Task: estimate the r2SCAN+rVV10 result for Sn$_3$Se$_2$S$_2$ (C2/m).
Answer: compression modulus 35 GPa

Q: What does r²SCAN give for intermetallic Nb$_3$Pt$_4$Al$_2$ (C2/m)?
A: The compression modulus is 223 GPa.

Measurements on B13C2 (R-3m) find a bulk modulus of 239 GPa (trigonal boron carbide, ordered, single crystal, 293 K, single-crystal XRD in diamond anvil cell).
Q: What does r²SCAN give for boron carbide (B$_{13}$C$_2$)?
A: The compression modulus is 230 GPa.

Task: estimate the r2SCAN+U result for BaTbMn$_2$O$_5$ (barium terbium manganese oxide) (P4/nmm).
Answer: compression modulus 131 GPa

Task: estimate the r²SCAN result for SrPdSbO$_6$ (P312).
Answer: compression modulus 101 GPa

Task: estimate the r²SCAN result for intermetallic PtSn$_4$ (P4/nbm).
Answer: compression modulus 69 GPa

Task: estimate the r²SCAN result for Nb$_4$SnGeB$_2$ (P$\bar{6}$m2).
Answer: compression modulus 174 GPa

Q: What does r²SCAN give for intermetallic BaIr$_4$In$_6$ (I$\bar{4}$2m)?
A: The compression modulus is 110 GPa.